Calculated properties

LiSbTe2 (space group R-3m); GGA-PBEsol (remark: doubtful); static dielectric constant 98.1
SnTi2ZrS8 (space group P2/m), biaxially strained by +0.75% in the (001) plane; r2SCAN+D3(BJ); lattice constant a 6.192 Å; lattice constant b 3.572 Å; lattice constant c 11.58 Å; density 3.645 g/cm³; mean distance to the nearest neighbour 2.496 Å; shortest distance from Zr to its first shell of neighbours 2.539 Å
NiAl3 (space group Cmcm); mBEEF (remark: doubtful: it relaxed to a cell whose proportions differ from the given one's by over 8%); volume 14.2 Å³/atom
Au (space group Fm-3m); optB86b-vdW; volume 17.5 Å³/atom [experiment: volume = 16.88 Å³/atom (293 K, diffraction)]
PbOsTaLi (space group F-43m); WC (remark: without LO-TO splitting); highest zone-center phonon 390 cm-1
AlIn4N4Sb (space group R3m); r²SCAN; formation energy -0.23 eV/atom
Ba3Cd3SbAs2H3 (space group R3); r²SCAN (remark: without LO-TO splitting); highest zone-center phonon 1054 cm-1
BeBaPH (space group P3m1); GW (G₀W₀@HSE06); calculated band gap 2.48 eV
AlBAs2 (space group Pmn21); HSE; density 4.358 g/cm³; mean distance to the nearest neighbour 2.170 Å; lattice constant a 3.630 Å; lattice constant b 6.580 Å; lattice constant c 5.987 Å; mean distance from As to its nearest neighbour 2.113 Å
NbTa2N3 (space group Cm); PET-OMAD-S (machine-learned potential) (remark: without LO-TO splitting); highest zone-center phonon 562 cm-1
Ti2MoWGe4Si4 (space group C222); WC; density of states within about 0.4 eV of the Fermi level 0.371 states/eV per atom
Mo3RuNb4 (space group P4/mmm); GGA-PBEsol; density of states within about 0.2 eV of the Fermi level 0.628 states/eV per atom; shear modulus (Hill average) 88.76 GPa; Young's modulus (Hill average) 236.8 GPa; elastic constant C11 402.9 GPa; elastic constant C12 161.4 GPa; elastic constant C13 148.6 GPa
SrTiPt2Ga (space group I-4m2); vdW-DF3-opt1; formation energy -0.84 eV/atom
ZrGe3Si2N8 (space group R-3m); r²SCAN; electron effective mass 0.34 m_e
Ge3Sn6C (space group R3m), at 6 GPa; HSE; density of states within about 0.2 eV of the Fermi level 0.107 states/eV per atom
AlInZr6 (space group Pm-3); r²SCAN; electron-phonon coupling constant λ 0.715; electrons' mean free path at 300 K 2.638 nm